Computed values

With DFT (r2SCAN), we obtain for CoIn₂Te₄ in Cm, #8 (remark: the magnetic order is undecided) a net magnetic moment of 0.1 μB per atom.
With r2SCAN+rVV10, we obtain for Ta(CN₂)N in P4₂/m, #84 a net magnetic moment of 0.0 μB per atom.
Calculations on Sc₅Ge₂ in C2/c, #15 with DFT (r2SCAN) (remark: the magnetic order is undecided) yield a net magnetic moment of 0.0 μB per atom.
Calculations on VWNi2 in P21/m with DFT (r2SCAN) yield a net magnetic moment of 0.0 μB per atom.
Calculations on Si₂CO₆ in I4₁/amd, #141 with r2SCAN+rVV10 yield a net magnetic moment of 0.0 μB per atom.
Calculations on ordered Hf₀.₅Ti₀.₅C in R-3m, #166 with DFT (r2SCAN) yield a net magnetic moment of 0.0 μB per atom.
Calculations on PtGaSi₂ in P-1, #2 with DFT (r2SCAN) yield a net magnetic moment of 0.0 μB per atom.
Calculations on SrTiNb2N5 in C2/m with DFT (r2SCAN) yield a net magnetic moment of 0.0 μB per atom.
Calculations on HB₃O₅ in P2₁, #4 with DFT (r2SCAN) yield a net magnetic moment of 0.0 μB per atom.
With DFT (r2SCAN), we obtain for SrMo₈O₂₄ in Pm-3, #200 a net magnetic moment of 0.0 μB per atom.
Calculations on CuFeO₂ in Pnma, #62 with hybrid DFT (HSE06) yield a net magnetic moment of 0.0 μB per atom. In the lab, CuFeO2 (delafossite, rhombohedral, R-3m) shows a saturation moment per atom of 1.25 μB (powder, in a saturating field, 8 K, pulsed-field magnetization).
With DFT (r2SCAN), we obtain for Sc10Ti13N27 in Cm a net magnetic moment of 0.0 μB per atom.
With r2SCAN+rVV10, we obtain for ZrWS₅ in P2₁/m, #11 a net magnetic moment of 0.0 μB per atom.
With r2SCAN+rVV10, we obtain for Y2PtP2S in P-3 a net magnetic moment of 0.0 μB per atom.
Calculations on Ca₄P₂Te in Pnma, #62 with DFT (r2SCAN) yield a net magnetic moment of 0.0 μB per atom.
Calculations on LuMoO₃ in P-1, #2 with DFT (r2SCAN) yield a net magnetic moment of 0.0 μB per atom.